Computed values

Crystal & Space group & Case & measured & Theory & Result \\
\hline
Al$_{2}$NiIr$_{2}$MnHf$_{2}$ & P$\bar{4}$m2 & on the lattice of Ti2MnIr2NiAl2 & - & r2SCAN & density of electronic states g(E) within roughly 0.2 eV on either side of the Fermi level 0.407 states/eV per atom; G$_{Hill}$ 111.5 GPa; isotropic Young's modulus in the Voigt–Reuss–Hill (VRH) scheme 298.4 GPa; C$_{11}$ 475.7 GPa; C$_{12}$ 190.0 GPa; C$_{13}$ 256.0 GPa \\
antiperovskite InSc$_{3}$N & Pm$\bar{3}$m & +2.4% biaxial strain in the (111) plane & - & HSE06 & density of electronic states g(E) within roughly 0.2 eV on either side of the Fermi level 0.413 states/eV per atom \\
SnCu$_{2}$Sr$_{2}$Ge$_{3}$ & Amm2 & - & - & OFR2 & density of electronic states g(E) within roughly 0.2 eV on either side of the Fermi level 0.348 states/eV per atom \\
NiMn$_{3}$Si$_{4}$ & R3 & - & - & r2SCAN & density of electronic states g(E) within roughly 0.2 eV on either side of the Fermi level 0.500 states/eV per atom; spin polarization around the Fermi energy -72.85 %; largest atomic spin magnetic moment 1.783 μB \\
TaS2 & R-3m & -3% uniaxial strain along [11-20], other dimensions held & - & r2SCAN+rVV10 & density of electronic states g(E) within roughly 0.2 eV on either side of the Fermi level 0.461 states/eV per atom; Fermi-surface average of v$_{F}$ 5.682 10⁵ m/s \\
BiAuCa & P6$_{3}$mc & -1.5% biaxial strain in the (0001) plane & - & LDA & density of electronic states g(E) within roughly 0.2 eV on either side of the Fermi level 0.209 states/eV per atom \\
CuAg$_{2}$La$_{2}$ & C2/m & - & - & TASK & density of electronic states g(E) within roughly 0.2 eV on either side of the Fermi level 0.686 states/eV per atom \\
Ti$_{2}$WSi$_{2}$C$_{5}$ & R3m & at 5 GPa & - & r2SCAN & density of electronic states g(E) within roughly 0.2 eV on either side of the Fermi level 0.320 states/eV per atom \\
Pt8AgAu & P2/m & - & - & HSE06 & density of electronic states g(E) within roughly 0.2 eV on either side of the Fermi level 0.899 states/eV per atom \\
PdTe & P63mc & - & - & AM05 & density of electronic states g(E) within roughly 0.2 eV on either side of the Fermi level 0.854 states/eV per atom \\
cubic double perovskite barium ferromolybdate & - & - & ordered moment 4.1 μB (for Fe, give or take 0.1, at 10 K, by neutron diffraction, on a powder) & PBEsol & density of electronic states g(E) within roughly 0.2 eV on either side of the Fermi level 0.187 states/eV per atom; spin polarization around the Fermi energy -100 %; largest atomic spin magnetic moment 3.659 μB \\
AlPd$_{2}$Ba$_{2}$ & Fdd2 & - & - & rev-vdW-DF2 & density of electronic states g(E) within roughly 0.2 eV on either side of the Fermi level 0.690 states/eV per atom \\